formula  symmetry  case  measured  theory  remark  result
B19 MoIr  Pmma  (001) surface, 9.7 Å film  -  PBEsol  doubtful: it includes the strain energy of another functional's geometry  surface energy 2.92 J/m2
TeO2  P43212  (101) surface, 8.1 Å film  -  r2SCAN+D4  doubtful: it includes the strain energy of another functional's geometry  surface energy 0.49 J/m2
Bi2Te3  -  Zn substituting for Bi in a sheet, 12.5% Zn  -  HSEsol  doubtful  work function 5.86 eV
Cs2NaTaS4  Fddd  -  -  PBEsol  -  hole mass (harmonic mean over directions) 2.660 m_e
BaTiS2O  P4/mmm  -  -  BLYP  doubtful: the cell and its end members may not have kept one structure  energy of mixing from BaTiO3 and BaTiS3 in the Pm-3m structure 48.09 meV/atom
beta-NaS  -  neutral sulfur-on-sodium antisite defect (site 2 of 2), 32-site supercell  -  r2SCAN  -  mean outward shift of the defect site's first shell of neighbours 0.091 Å; largest shift of a host atom 0.387 Å
In₃GaPSb₂As  #25  -  -  r2SCAN  -  highest zone-centre vibration of the computed cell 301.2 cm⁻¹; energy of mixing from In3GaPAs3 and In3GaPSb3 in the Pmm2 structure 27.80 meV/atom
BaMn₂P₂  #139  (1 0 1) face, t_film = 3.6 Å  -  vdW-DF-C09  -  density of states within about 0.2 eV of the Fermi level 0.898 states/eV per atom; spin polarisation near the Fermi level -58.31 %; largest spin moment on one atom 2.820 μB
Ag₃BiSe₃  #161  -  -  PET-OMAD-S+D3(BJ) (machine-learned potential)  -  volume 21.5 Å³/atom
HfZrS2Se2  P3m1  As substituting for S (next to 3 Hf), under +1% of biaxial strain in the (0001) plane, 1 in 8  -  HSE03  -  calculated gap between filled and empty levels 0.000 eV
ordered Sc₀.₅In₀.₅N  #156  (11-20) face, t_film = 3.5 Å  -  PBE  doubtful: it includes the strain energy of another functional's geometry  surface energy 1.30 J/m2
Cu₂WS₄  #111  2D form, 2-layer slab  -  vdW-DF-cx  -  calculated smallest direct gap 1.706 eV
Au₂In₃Sn  #160  (11-20) face, t_film = 9.3 Å  -  PET-OMAD-S (machine-learned potential)  -  surface energy 0.64 J/m2
2H-SnS₂  #164  2D form, 3-layer slab  -  PBE+D3(BJ)  -  cleavage energy 0.34 J/m2
Sn₂SiGe₃  #156  neutral tin vacancy (site 2 of 2), pure-element reservoirs, 24-atom supercell  -  rev-vdW-DF2  doubtful: it includes the strain energy of another functional's geometry  defect formation energy 1.25 eV
Na₄Br₃F  #221  -  -  PBE  doubtful  hole mass (harmonic mean over directions) 1.856 m_e
zincblende AlP  #216  (1 1 0) face, t_film = 3.9 Å  -  PBE  -  surface energy 0.71 J/m2
cuprostibite (Cu₂Sb)  -  bismuth atom occupying an antimony lattice site, 1 of 8 replaced  -  PET-OMat-S (machine-learned potential)  -  substitution energy 0.38 eV
YNbO₄  #14  -  YNbO4 (C2/c): volume 12.22 Å³/atom (diffraction)  PBE  -  volume 13.4 Å³/atom
Co₄HfZrSi₄  #65  -  -  PBEsol  -  energy of formation -0.87 eV/atom
TiSnSi₂O₈  #156  -  -  WC  doubtful: it includes the strain energy of another functional's geometry  energy of mixing from TiSi3O8 and TiSn3O8 in the P3m1 structure 1.574 meV/atom
ordered In₀.₅Al₀.₅Sb  #31  -  -  MS2  doubtful: it includes the strain energy of another functional's geometry  energy of formation -0.15 eV/atom
Al₂Ga₂PAs₂Sb  #3  -  -  PBEsol  -  hole mass (harmonic mean over directions) 0.141 m_e; shear modulus (Hill average) 38.99 GPa; Young's modulus (Hill average) 98.24 GPa; highest zone-centre vibration of the computed cell 388.7 cm⁻¹; Poisson's ratio (Hill average) 0.260; Vickers hardness (empirical estimate) 5.888 GPa
monoclinic WP₂  -  (1 0 0) face, t_film = 7.4 Å  bulk WP2 (Cmc21): band gap 0 eV (a metal, no gap)  PW91  -  calculated band gap 0.00 eV
InGaSeTe  R3m  sheet, 1 layer  -  PBE+D3(BJ)  doubtful  electron affinity 4.17 eV
PbF2  Fm-3m  (111) surface, 13.6 Å film  -  WC  doubtful: it includes the strain energy of another functional's geometry  surface energy 0.21 J/m2
Y₃LuAl₂O₉  #157  -  -  PBEsol  -  energy of formation -3.34 eV/atom
antifluorite Li₂Se  #225  -  -  PBE0@PBE  -  calculated smallest direct gap 5.086 eV
SiO2  I-4  -  SiO2 (cristobalite): formation enthalpy -909.5 kJ/mol (298 K, marked uncertain)  MACE-MPA-0 (machine-learned potential)  doubtful  energy of formation -2.98 eV/atom
ZrSe₃  #11  2D form, number of layers: 1  -  PBE+D3(BJ)  -  cleavage energy 0.44 J/m2
B1 PbS  -  neutral lithium in an interstitial position, 32-site supercell  -  PBE  -  largest shift of a host atom 0.323 Å
NiTeSe  #156  -  -  rev-vdW-DF2  -  density of states within about 0.4 eV of the Fermi level 0.501 states/eV per atom